N12-SX run on monoclinic BaPd2S4 (P21/m) finished: calculated smallest valence-to-conduction band gap at the same k-point = 2.279 eV
PET-OMat-S (machine-learned potential) run on rhombohedral Mg2Zn2S3Te (R3m) finished: Voigt–Reuss–Hill shear modulus = 21.17 GPa, Young's modulus (Voigt–Reuss–Hill average) = 55.86 GPa, C11 = 81.76 GPa, C12 = 34.08 GPa, C13 = 32.85 GPa, C33 = 102.6 GPa
GAM run on ZrNi7 (P-6m2), on the lattice of NbNi7 finished: D(E) averaged from about 0.2 eV below to about 0.2 eV above E_F = 1.403 states/eV per atom, near-E_F spin polarization = -67.01 %, maximum local spin moment = 0.609 Bohr magnetons
DFT-LDA run on urea (CH4N2O) (P-421m), at 1 GPa finished: cell volume per atom = 7.7 Å³ per atom; vs measured: CH4N2O (P-421m) at ambient pressure: volume = 9.11 Å³/atom (293 K, diffraction)
vdW-DF-C09 run on orthorhombic La2OsRhSi4 (Amm2) finished: calculated energy gap = 0.00 eV
GGA-PBEsol run on ScTeCl, 2D sheet (remark: doubtful) finished: electron affinity χ = 4.61 eV
HSE06 hybrid DFT run on monoclinic CrPSe3 (C2/m) finished: net magnetic moment μ = 0.57 μB/atom
HSE06 hybrid DFT run on Lu4AlSiNO8 (P21/c) finished: lowest zone-center optical phonon frequency (negative if imaginary) = 55.59 cm-1
GGA-PBEsol run on monoclinic Ba2InTe4 (P21/m), +3% biaxial strain in the (001) plane finished: cell volume per atom = 37.8 Å³ per atom
r2SCAN meta-GGA run on HfNbF6 (Fm-3m), -1% biaxial strain in the (111) plane finished: cell volume per atom = 17.8 Å³ per atom
Stillinger-Weber (force field) run on monoclinic Cd5ZnS2Te4 (Cm), +1.5% biaxial strain in the (001) plane finished: strain-induced change in total energy = 3.993 meV/atom, direction-averaged in-plane stress σ_ip (positive for tension) = 1.415 GPa
WC run on tetragonal RuFe2AlC (P4/mmm), spins up-up-down finished: net magnetic moment μ = 0.09 μB/atom
MACE-MPA-0 (machine-learned potential) run on monoclinic Mo2RhNi8 (C2/m) finished: compression modulus = 220 GPa
GGA-PBEsol run on rhombohedral MgLa2ZrO6 (R-3), +1% biaxial strain in the (0001) plane finished: onset of the high-absorption region (α ≥ 10/μm) = 4.623 eV, 589 nm reflectivity = 15.83 %, refractive index at 589 nm = 2.321, optical constant k at λ = 589 nm = 0.000, refractive index at 193 nm = 2.502, optical constant k at λ = 193 nm = 1.060
r2SCAN+D4 run on MgCu2SiSSe3 (P1), P1 order with 50% unlike pairs finished: electron effective mass m* = 0.19 mₑ
WC run on monoclinic Pb3HfTi2O9 (Pm) (remark: doubtful: it includes the strain energy of another functional's geometry) finished: formation energy = -2.44 eV atom⁻¹
rMS-RPBEl run on rhombohedral Mo3S5Se (R3) (remark: doubtful: it includes the strain energy of another functional's geometry) finished: formation energy = -0.52 eV atom⁻¹
HSEsol run on Bi3SbSeTe5 (Pm) finished: calculated energy gap = 0.52 eV
GGA-PBEsol run on AuCrTe2 (Cm) (remark: not the ground state; doubtful: it includes the strain energy of another functional's geometry) finished: formation energy = 0.10 eV atom⁻¹
r2SCAN meta-GGA run on orthorhombic Ru3Rh4Co (Amm2) finished: net magnetic moment μ = 0.36 μB/atom
DFT-LDA run on triclinic C10H18Br2N4S2Sn (P-1), at 1 GPa finished: calculated smallest valence-to-conduction band gap at the same k-point = 3.417 eV
DFT-LDA run on orthorhombic CdSr2MnO5 (Immm) (remark: not the ground state) finished: net magnetic moment μ = 0.33 μB/atom
PET-MAD-S 1.6 (machine-learned potential) run on Sc2RuAu (Fm-3m) finished: longitudinal sound speed in the polycrystalline material = 4.471 km s⁻¹, transverse wave speed c_T in a polycrystalline solid = 2.015 km s⁻¹, elastic-constant Debye temperature T_D = 260.6 K
r2SCAN meta-GGA run on orthorhombic LaScAl4 (Pmma) finished: lattice constant a = 5.488 Å, lattice constant b = 5.601 Å, lattice constant c = 7.878 Å, mass per unit volume = 4.002 g/cm^3, average distance from each atom to its closest neighbor = 2.871 Å
r2SCAN meta-GGA run on hexagonal La5Ga3 (P63/mcm) finished: calculated energy gap = 0.00 eV
HSE06+D3 run on monoclinic C6Br6 (P21/c), +1.5% biaxial strain in the (100) plane, other dimensions held finished: calculated smallest valence-to-conduction band gap at the same k-point = 3.691 eV, hole conductivity effective mass (directional harmonic mean) = 2.384 mₑ, strain-induced change in total energy = 0.168 meV/atom, direction-averaged in-plane stress σ_ip (positive for tension) = 0.158 GPa
SevenNet-0 (machine-learned potential) run on tetragonal YCu2Ga2 (P4/nmm) finished: cell volume per atom = 17.2 Å³ per atom
r2SCAN meta-GGA run on γ-TaNO finished: electron effective mass m* = 1.19 mₑ
BEEF-vdW run on Cr2Ir (Fd-3m) finished: D(E) averaged from about 0.2 eV below to about 0.2 eV above E_F = 0.802 states/eV per atom
r2SCAN0 run on rhombohedral Sc3Ga2Al2N7 (R3m), -1.2% uniaxial strain along [11-20] finished: calculated smallest valence-to-conduction band gap at the same k-point = 3.379 eV
GGA-PBEsol run on SrHfF6 (R-3) (remark: doubtful) finished: hole conductivity effective mass (directional harmonic mean) = 6.136 mₑ
r2SCAN meta-GGA run on tetragonal LaAg2O4 (I41/a), on the lattice of LaCu2O4 finished: average distance from each atom to its closest neighbor = 2.039 Å, average distance from the Ag site to its 4 nearest neighbors = 1.995 Å